DFT results

K2GeBr4 in C2/m, -0.5% equibiaxial strain in (001)
functional: HSE
theoretical min. direct gap: 3.403 eV

CdSnS3 in R-3
functional: HSE06+D3(BJ)
average electron effective mass: 0.13 m₀

Ga2Al2B3As7 in I-4m2
functional: r²SCAN
remark: without LO-TO splitting
highest phonon wavenumber at q = 0 (without LO–TO splitting): 606 cm^-1

SrCu3O4 in Cmmm, -1.5% uniaxial strain along [010]
functional: TM
near-Fermi-level density of states (DOS, window half-width ≈ 0.2 eV): 0.072 states/eV per atom
DOS spin polarization near EF: 38.48 %
maximum site-projected spin moment: 0.482 Bohr magnetons

MgBeHg2Te4 in I-42m
functional: r2SCANh
theoretical min. direct gap: 1.509 eV

Zr3Se4TeS in Cm
functional: N12-SX
theoretical E_gap: 0.87 eV

K2CdBr4 in C2/m
functional: vdW-DF2
theoretical E_gap: 2.24 eV

NiCuAl2 in P3m1
functional: HSE
V/N: 13.4 Å³/atom

Y3GeTe2 in C2/m
functional: GGA-PBEsol
near-Fermi-level density of states (DOS, window half-width ≈ 0.4 eV): 0.337 states/eV per atom

NiS (nickel(II) sulfide) in F-43m
functional: DFT-LDA
ΔHf: -0.50 eV per atom
measured: NiS (millerite, R3m): formation enthalpy -82 kJ/mol (298.15 K)

Y2Ni2Ga in Immm, -1.5% equibiaxial strain in (001)
functional: PET-OMat-S (machine-learned potential)
V/N: 18.4 Å³/atom

CoNi3 in P4/mmm
functional: GGA-PBEsol
near-Fermi-level density of states (DOS, window half-width ≈ 0.4 eV): 1.278 states/eV per atom
DOS spin polarization near EF: -62.40 %
maximum site-projected spin moment: 1.723 Bohr magnetons
measured: CoNi3 (alloy, Fm-3m): ordered moment 1.9 μB (for Co, neutron diffuse scattering)

Ag3AuSe2 in R-3m
functional: r²SCAN
ΔHf: -0.02 eV per atom
measured: Ag3AuSe2 (I4132): formation enthalpy -77 kJ/mol (at 298 K, by galvanic cell measurements)

TiGaSi in Cmcm, -1.2% equibiaxial strain in (001)
functional: r²SCAN
theoretical E_gap: 0.00 eV

Ni2Au in I4/mmm
functional: PET-OMat-S (machine-learned potential)
G_VRH: 46.91 GPa
isotropic Young's modulus in the Voigt–Reuss–Hill (VRH) scheme: 128.9 GPa
C11: 221.8 GPa
C12: 146.3 GPa
C13: 161.2 GPa
C33: 174.2 GPa

TiCo4Pt in F-43m
functional: r²SCAN
remark: doubtful; without LO-TO splitting
highest phonon wavenumber at q = 0 (without LO–TO splitting): 348 cm^-1